Computed values

With revPBE, we obtain for trigonal CdZnO2 (P3m1) (-1.5% biaxial strain in the (0001) plane) an average volume per atom of 15 Å3/atom.

Calculations on monoclinic Ag2In3 (C2/m) (at 1 GPa) with GGA-PBEsol (remark: doubtful: the k-mesh, or the interpolation on it, may be too coarse) yield an average DOS within approximately ±0.2 eV of the Fermi level of 0.359 states/eV per atom.

With GGA-PBEsol, we obtain for orthorhombic Ti3Nb2N5 (Immm) (-1% biaxial strain in the (001) plane) (remark: doubtful) an energy relative to the unstrained structure of 3.593 meV per atom.

Calculations on trigonal Sc2GaN3 (P-3m1) (+1% biaxial strain in the (0001) plane, other dimensions held) with GGA-PBE yield a calculated min. direct gap of 2.040 eV.

Calculations on monoclinic indium monoselenide (at 0.5 GPa) with PBEsol+D3 (remark: doubtful: this method may have relaxed the cell to another structure than the given one; without LO-TO splitting) yield a highest-frequency Γ mode without LO–TO splitting of 220 cm^-1. In the lab, InSe (gamma (layered), R3m) at ambient pressure shows a highest zone-centre phonon of 227 cm⁻¹ (Raman).

With GGA-PBEsol, we obtain for monoclinic SnPI (Cm) (+2.25% shear strain between [010] and [001]) a hole conductivity effective mass (directional harmonic mean) of 0.605 m0, an energy relative to the unstrained structure of 0.802 meV per atom and a τ_shear of 0.378 GPa.

With LDA, we obtain for hexagonal LiO (P63/mmc) (+1.5% biaxial strain in the (0001) plane, other dimensions held) an electron band mass of 0.92 m0.

Calculations on B2 LuAu (Pm-3m) (-1% biaxial strain in the (111) plane) with SCAN yield an average DOS within approximately ±0.2 eV of the Fermi level of 0.424 states/eV per atom, a Fermi-surface average of v_F of 8.324 10⁵ m/s, an energy relative to the unstrained structure of 3.121 meV per atom and a half-trace of the in-plane stress tensor (compression negative) of -2.013 GPa.

With GGA-PBEsol, we obtain for an atomically thin sheet of ReMoSe4 an average distance from each atom to its closest neighbor of 2.504 angstrom, a distance between the outermost atomic planes of 3.585 angstrom, a lattice parameter a of 3.193 angstrom, a b-axis length of 5.680 angstrom and an average nearest-neighbor distance at the 6-coordinate Re site of 2.510 angstrom.

With SevenNet-l3i5 (machine-learned potential), we obtain for trigonal Li2MnN2 (P-3m1) a lowest zone-center optical phonon frequency (negative if imaginary) of 272.9 cm^-1.

Calculations on orthorhombic Ca2Mg2HfScGe4 (Amm2) (-0.8% biaxial strain in the (001) plane) with GGA-PBEsol yield an average volume per atom of 20 Å3/atom.

Calculations on CoCu2 (Fm-3m) with GGA-PBE yield a total magnetic moment per atom of 0.5 μ_B/atom.

With GLLB-SC, we obtain for trigonal Ba2NF (P-3m1) (+4.5% biaxial strain in the (0001) plane) (remark: doubtful) a hole conductivity effective mass (directional harmonic mean) of 4.519 m0.

With GGA-PBEsol, we obtain for cubic copper monoselenide (F-43m) an average volume per atom of 20 Å3/atom. Measurements on CuSe (P63/mmc) find a volume of 19.31 Å³/atom (diffraction).

With GGA-PBEsol, we obtain for tetragonal Mn2Co2N (P4/mmm) (-2% biaxial strain in the (110) plane) a lattice parameter a of 3.711 angstrom, a unit-cell parameter c of 3.585 angstrom, a D_calc of 8.137 g/cc, an average distance from each atom to its closest neighbor of 1.974 angstrom, a shortest Co–neighbor distance in the first coordination shell of 1.792 angstrom and a maximum first-shell bond length around cobalt of 2.673 angstrom.

With GGA-PBEsol, we obtain for Hf4NbN5 (I4/mmm) (+3% biaxial strain in the (001) plane) a lattice parameter a of 3.255 angstrom, a unit-cell parameter c of 22.19 angstrom, a D_calc of 12.39 g/cc, an average distance from each atom to its closest neighbor of 2.204 angstrom, a shortest N–neighbor distance in the first coordination shell of 2.161 angstrom and a maximum first-shell bond length around nitrogen of 2.302 angstrom.

Calculations on an atomically thin sheet of NbSSe (+0.5% biaxial strain in its plane) with GGA-PBE (remark: doubtful) yield a work function of 5.6 eV.

With r²SCAN, we obtain for monoclinic SnWO5 (Pm) (+0.75% biaxial strain in the (010) plane) (remark: doubtful) a hole conductivity effective mass (directional harmonic mean) of 2.053 m0.

With SevenNet-l3i5 (machine-learned potential), we obtain for orthorhombic HfTa2C3 (Immm) (+2.25% biaxial strain in the (001) plane) an average volume per atom of 12 Å3/atom.

With B3LYP, we obtain for rhombohedral InGaPAs (R3m) (+1.5% biaxial strain in the (0001) plane) a calculated min. direct gap of 1.001 eV.

Calculations on rhombohedral Cu2TaNbO6 (R32) with GGA-PBE (remark: doubtful: it includes the strain energy of another functional's geometry) yield a heat of formation of -1.9 eV/atom.

Calculations on WTaSe2Te2 (P-6m2) with rev-vdW-DF2 yield an average DOS within approximately ±0.2 eV of the Fermi level of 0.548 states/eV per atom.

Calculations on orthorhombic Ge3Si3N8 (Imm2) (+1% biaxial strain in the (001) plane) with r²SCAN yield an energy relative to the unstrained structure of 2.816 meV per atom and a half-trace of the in-plane stress tensor (compression negative) of 5.134 GPa.

Calculations on trigonal GeC5 (P3m1) with rSCAN (remark: doubtful: it includes the strain energy of another functional's geometry) yield a heat of formation of 0.8 eV/atom.

With PBE+D4, we obtain for trigonal CdMgSSe (P3m1) (+1.5% uniaxial strain along [1-100], other dimensions held) a hole conductivity effective mass (directional harmonic mean) of 0.410 m0.

Calculations on trigonal InGa2Sb3 (P3m1) with PET-MAD-S 1.6+D3(BJ) (machine-learned potential) yield a G_H of 26.05 GPa, a Hill-averaged Young's modulus of 66.16 GPa, a C11 of 85.42 GPa, a C12 of 31.31 GPa, a C13 of 23.84 GPa and a C33 of 102.5 GPa.

Calculations on tetragonal P2Te (P4/nmm) with rev-vdW-DF2 yield a calculated band-gap energy of 0.0 eV.

Calculations on tetragonal TlGaBi2 (P4/mmm) (-1% biaxial strain in the (001) plane) with GGA-PBEsol yield an average volume per atom of 27 Å3/atom.

With mBJ, we obtain for α-SnCN2H5I3 (Amm2) (+3% uniaxial strain along [010], other dimensions held) an electron band mass of 0.27 m0.

With PET-OMat-S (machine-learned potential), we obtain for orthorhombic TiWCo4 (Pmma) an average volume per atom of 12 Å3/atom.

Calculations on tetragonal Ti6PtPd (P4/mmm) with WC yield an average DOS within approximately ±0.2 eV of the Fermi level of 1.627 states/eV per atom, a spin polarisation of the electronic states near the Fermi level of -8.44 % and a largest local spin magnetic moment μ_spin of 0.569 μ_B.

Calculations on LaCrGe3 (P63/mmc) with GGA-PBEsol yield an average volume per atom of 18 Å3/atom. As measured, LaCrGe3 (P63/mmc) has a volume of 19.20 Å³/atom (295 K, diffraction).